| crystal | symmetry | case | lab value | method | remark | result |
|---|---|---|---|---|---|---|
| delta-WN | - | - | - | MS2 | - | density of electronic states g(E) within roughly 0.2 eV on either side of the Fermi level 0.497 states/eV per atom; mean Fermi speed 7.270 10⁵ m/s |
| LaB6 | Pm-3m | on the lattice of SrB6 | - | TPSS | - | density of electronic states g(E) within roughly 0.2 eV on either side of the Fermi level 0.131 states/eV per atom |
| Ga2PCl | R-3m | - | - | DFT (r2SCAN) | - | density of electronic states g(E) within roughly 0.2 eV on either side of the Fermi level 0.316 states/eV per atom |
| Co3Mo3Ta2 | Amm2 | - | - | LDA+SOC | - | density of electronic states g(E) within roughly 0.2 eV on either side of the Fermi level 1.288 states/eV per atom |
| PbTiBa2O6 | P4/mmm | pressurized to 2.5 GPa | - | DFT (PBE) | - | density of electronic states g(E) within roughly 0.2 eV on either side of the Fermi level 0.023 states/eV per atom |
| PbTi3 | P63/mmc | - | - | LDA (VWN) | - | density of electronic states g(E) within roughly 0.2 eV on either side of the Fermi level 1.157 states/eV per atom |
| Cu3Al | Pmm2 | - | - | RPBE | - | density of electronic states g(E) within roughly 0.2 eV on either side of the Fermi level 0.279 states/eV per atom |
| SnFe3Ge | R3m | - | - | DFT (r2SCAN) | - | density of electronic states g(E) within roughly 0.2 eV on either side of the Fermi level 0.599 states/eV per atom; spin polarization near the Fermi level -33.35 %; max. atomic spin moment ms 2.573 Bohr magnetons |
| Zr2N | P42/mnm | - | - | revPBE+SOC | - | density of electronic states g(E) within roughly 0.2 eV on either side of the Fermi level 0.508 states/eV per atom |
| Pb3GeSSe7 | - | isolated sheet, fixed Sn3GeSSe7 cell | - | PW91 | - | density of electronic states g(E) within roughly 0.2 eV on either side of the Fermi level 0.435 states/eV per atom |
| VMnAs2 | P-3m1 | - | - | WC | - | density of electronic states g(E) within roughly 0.2 eV on either side of the Fermi level 0.795 states/eV per atom; mean Fermi speed 2.650 10⁵ m/s; spin polarization near the Fermi level -18.22 %; max. atomic spin moment ms 2.388 Bohr magnetons |
| TaC | F-43m | - | - | DFT (PBE) | - | density of electronic states g(E) within roughly 0.2 eV on either side of the Fermi level 0.352 states/eV per atom; mean Fermi speed 7.054 10⁵ m/s |
| Ir3PdGe4 | Pm | - | - | DFT (PBE) | - | density of electronic states g(E) within roughly 0.2 eV on either side of the Fermi level 0.323 states/eV per atom |
| IrNi3Ge2Si2 | I4mm | - | - | DFT (r2SCAN) | - | density of electronic states g(E) within roughly 0.2 eV on either side of the Fermi level 0.221 states/eV per atom |
| TiHfSi2 | Cmmm | - | - | optB86b-vdW | - | density of electronic states g(E) within roughly 0.2 eV on either side of the Fermi level 0.507 states/eV per atom |
| RuCr2MoN4 | Pmm2 | on the lattice of NbCr2MoN4 | - | DFT (r2SCAN) | - | density of electronic states g(E) within roughly 0.2 eV on either side of the Fermi level 0.619 states/eV per atom |
| AgSb3 | Pm-3m | - | - | DFT (r2SCAN) | doubtful | density of electronic states g(E) within roughly 0.2 eV on either side of the Fermi level 0.577 states/eV per atom; mean Fermi speed 6.926 10⁵ m/s |
| TiSe2 | - | sheet | - | DFT (r2SCAN) | - | density of electronic states g(E) within roughly 0.2 eV on either side of the Fermi level 0.169 states/eV per atom; average in-plane Young's modulus of the sheet 66.71 N/m |
| AlGa2NSb2 | Imm2 | - | - | DFT-LDA | - | density of electronic states g(E) within roughly 0.2 eV on either side of the Fermi level 0.281 states/eV per atom |
| TaN | P63/mmc | - | - | RPBE | - | density of electronic states g(E) within roughly 0.2 eV on either side of the Fermi level 0.166 states/eV per atom; mean Fermi speed 3.976 10⁵ m/s |
| W2TiHfSi4 | Pm | - | - | DFT (r2SCAN) | - | density of electronic states g(E) within roughly 0.2 eV on either side of the Fermi level 0.282 states/eV per atom |
| VCrS4 | P-6m2 | - | - | vdW-DF-C09 | - | density of electronic states g(E) within roughly 0.2 eV on either side of the Fermi level 0.446 states/eV per atom; spin polarization near the Fermi level -14.01 %; max. atomic spin moment ms 0.388 Bohr magnetons |
| TaS2 | - | isolated sheet | - | DFT (PBE) | - | density of electronic states g(E) within roughly 0.2 eV on either side of the Fermi level 0.524 states/eV per atom |
| WNbSi4 | C2/m | - | - | DFT (PBEsol) | - | density of electronic states g(E) within roughly 0.2 eV on either side of the Fermi level 0.265 states/eV per atom |
| Cu2Sc | I4/mmm | pressurized to 15 GPa | Cu2Sc (I4/mmm) at ambient pressure: melting point = 1263 K | DFT (PBEsol) | - | density of electronic states g(E) within roughly 0.2 eV on either side of the Fermi level 0.361 states/eV per atom; mean Fermi speed 5.191 10⁵ m/s; temperature of fusion (T_fus) 1533 K |
| GeTa2C2Sn | P3m1 | +1% biaxial strain in the (0001) plane | - | DFT (PBE) | - | density of electronic states g(E) within roughly 0.2 eV on either side of the Fermi level 0.559 states/eV per atom; elastic strain energy 2.480 meV/atom; direction-averaged in-plane stress σip (positive for tension) 2.059 GPa |
| MnCo3 | Pmmm | - | Co0.75Mn0.25 (alloy, Fm-3m): ordered moment = 0.6 μB (for Co, average moment) | LAK | - | density of electronic states g(E) within roughly 0.2 eV on either side of the Fermi level 0.647 states/eV per atom; mean Fermi speed 3.549 10⁵ m/s; spin polarization near the Fermi level -60.21 %; max. atomic spin moment ms 3.307 Bohr magnetons |
| MgCu4Sn | F-43m | +1.5% uniaxial strain along [110] | - | PW91 | doubtful | density of electronic states g(E) within roughly 0.2 eV on either side of the Fermi level 0.152 states/eV per atom |
| TcO2 | I41/amd | - | - | DFT (PBEsol) | - | density of electronic states g(E) within roughly 0.2 eV on either side of the Fermi level 0.783 states/eV per atom; relative total energy (P21/c phase taken as zero) 320.2 meV/atom |
| SrNiSnH | P4/nmm | +1.2% biaxial strain in the (100) plane | - | vdW-DF2 | - | density of electronic states g(E) within roughly 0.2 eV on either side of the Fermi level 0.343 states/eV per atom |
| Ti | Im-3m | - | - | r²SCAN+rVV10 | - | density of electronic states g(E) within roughly 0.2 eV on either side of the Fermi level 2.193 states/eV per atom; mean Fermi speed 3.056 10⁵ m/s |
| hcp Zr | - | - | - | DFT-LDA | - | density of electronic states g(E) within roughly 0.2 eV on either side of the Fermi level 1.057 states/eV per atom; mean Fermi speed 2.927 10⁵ m/s |